First-principles data

Within PET-MAD-S 1.6 (machine-learned potential), ZnMgSi2N4 [I-4, no. 82] is found to have an energy of formation of -1.18 eV/atom. Bi2TaHf3P2 [P3m1, no. 156] was studied in DFT-PBEsol, where its energy of formation equals -0.72 eV/atom. Within HSE06+D3(BJ), Sn3NbS8 [P-3m1, no. 164] is found to have an energy of formation of -0.69 eV/atom. W3Ta2Ti [P4/mmm, no. 123] was studied in r²SCAN+SOC, where its energy of formation equals -0.01 eV/atom. ZnCu2Sc2 [Immm, no. 71] was studied in MACE-MPA-0 (machine-learned potential), where its energy of formation equals -0.27 eV/atom. MgCdCaSi2 [I-4m2, no. 119] was studied in DFT-r2SCAN, where its energy of formation equals -0.29 eV/atom. Ag4Mg2Sr [I4/mmm, no. 139] was studied in PET-OMAD-S (machine-learned potential), where its energy of formation equals -0.23 eV/atom. Al2AgRu3Ti2 [P4/mmm, no. 123] was studied in DFT (LDA), where its energy of formation equals -0.63 eV/atom. Lu2La4O9 [P-3m1, no. 164] was studied in DFT (LDA) (remark: doubtful: it includes the strain energy of another functional's geometry), where its energy of formation equals -3.77 eV/atom. Within DFT-r2SCAN, K2H6GeO6 [R-3] is found to have an energy of formation of -1.44 eV/atom. ZnPb2SnTe4 [P2/m] was studied in optPBE-vdW, where its energy of formation equals -0.31 eV/atom. Within DFT-r2SCAN, Ag2ZnSiS4 [Pmn21, no. 31] is found to have an energy of formation of -0.62 eV/atom. Within DFT-r2SCAN, Bi2Ga2CaO7 [R32, no. 155] is found to have an energy of formation of -1.90 eV/atom. Within DFT-PBEsol, La2Sb [P4/nmm, no. 129] is found to have an energy of formation of -0.88 eV/atom. In experiments on La2Sb (I4/mmm), the formation enthalpy is -293.8 kJ/mol (300 K, direct-reaction isoperibol calorimetry). Within PET-OMAD-S (machine-learned potential), InB4PSb2As2 [P1] is found to have an energy of formation of 0.20 eV/atom. Within DFT-HSE06, ZnMgKBO3Cl2 [R3, no. 146] is found to have an energy of formation of -2.24 eV/atom.